| Compound | Space group | Theory | Compression modulus [GPa] | experimental value |
|---|---|---|---|---|
| Zn2MoTc2N6 | P1 | r2SCAN | 223 | - |
| BiV₆P | F4₁32, No. 210 | r2SCAN | 186 | - |
| Sr₂As | R-3m, No. 166 | r2SCAN+rVV10 | 17 | - |
| CuTi2Te4 | Fd-3m | r2SCAN | 62 | - |
| Mn₈V₂Nb₃Sc₂ | I-4, No. 82 | r2SCAN | 78 | - |
| Al₃SbAs₂ | Imm2, No. 44 | r2SCAN+rVV10 | 70 | - |
| GeV₂O₄ | Fd-3m, No. 227 | r2SCAN+U | 190 | - |
| Zn₂PtPd | P4/mmm, No. 123 | r2SCAN | 179 | - |
| SiF₄ | Pbcn, No. 60 | r2SCAN | 8 | - |
| CuYTeS | Pnma, No. 62 | r2SCAN+rVV10 | 63 | - |
| RuNaO₃ | R-3c, No. 167 | r2SCAN | 174 | - |
| VO₂(M1) | - | r2SCAN+U | 214 | bulk modulus 213 GPa (monoclinic M1, 300 K, high-pressure powder XRD) |